crystal	space group	case	theory	remark	result	measured
tetragonal SrCaCd2O4	#123	-	GGA-PBEsol	-	formation energy from the elements -1.8 eV atom⁻¹	-
rhombohedral MgZnSn2O6	#146	-1.5% equibiaxial strain in (0001)	rigid-ion Morse (force field)	-	energy relative to the unstrained structure 5.637 meV atom⁻¹; average in-plane stress (tensile positive) -5.404 GPa	-
monoclinic CoPt2NiSi4	#6	-	vdW-DF-C09	-	D(E) averaged from about 0.2 eV below to about 0.2 eV above EF 0.259 states/eV per atom	-
orthorhombic NaY2Zn8In	#25	uniaxial [001] strain of +1.6%	GGA-PBE	-	unit cell dimension a 4.471 angstrom; lattice constant b 6.648 angstrom; unit cell dimension c 7.896 angstrom; crystallographic density Dx 5.933 g cm⁻³; mean nearest-neighbour distance 2.749 angstrom; minimum distance from Zn to its nearest neighbors 2.583 angstrom	-
rhombohedral MgSnO3	#160	-2% equibiaxial strain in (0001)	rev-vdW-DF2	doubtful: the gap is so narrow that the bands may be crossed or inverted	theoretical bandgap 0.0 eV	MgSnO3 (phase not stated): optical gap 3.38 eV (film, direct allowed, spray-deposited from 1:1 Mg:Sn solution, annealed at 500 C, Tauc plot)
hexagonal KCo2Mg9	#191	lattice parameters set to KCo2In9 values	optB88-vdW	-	D(E) averaged from about 0.4 eV below to about 0.4 eV above EF 0.698 states/eV per atom	-
MoAl5	P6322	+1% uniaxial strain along [0001]	r²SCAN	-	average transverse strain -0.184 %	-
monoclinic YLaAl2O6	#14	-	GGA-PBEsol	-	mean atomic volume 13 A^3/atom	-
rhombohedral TiNb3WC5	#160	-	GGA-PBEsol	-	formation energy from the elements -0.6 eV atom⁻¹	-
monoclinic Cd3ZnS4	#8	uniaxial [100] strain of +2.4%	GGA-PBEsol	-	orientationally averaged effective hole mass (harmonic average) 0.345 m0; energy relative to the unstrained structure 2.374 meV atom⁻¹; applied uniaxial stress (σ > 0 for tension) 1.449 GPa	-
orthorhombic MoGeO4	#65	-	LDA	-	incompressibility 270 GPa	-
TiN	-	sheared by +5.4% between the [110] and [001] axes	PET-OMAD-S (machine-learned potential)	without LO-TO splitting	maximum zone-center phonon frequency (no LO-TO splitting) 539 cm⁻¹	-
GaP	-	-	PET-MAD-S 1.6 (machine-learned potential)	-	mean atomic volume 20 A^3/atom	volume 20.24 Å³/atom (diffraction)
Cu3Sn	Pmmn	-	GGA-PBE	-	mean atomic volume 15 A^3/atom	volume 14.05 Å³/atom (diffraction)
trigonal Ga2PAs	#156	sheared by +4.5% between the [11-20] and [1-100] axes	GGA-PBEsol	-	orientationally averaged effective hole mass (harmonic average) 0.156 m0; energy relative to the unstrained structure 6.527 meV atom⁻¹; shearing stress (τ) 2.174 GPa	-
trigonal PbSi4C4Sn	#156	lattice parameters set to GeSi4C4Sn values	GGA-PBEsol	-	D(E) averaged from about 0.2 eV below to about 0.2 eV above EF 0.236 states/eV per atom	-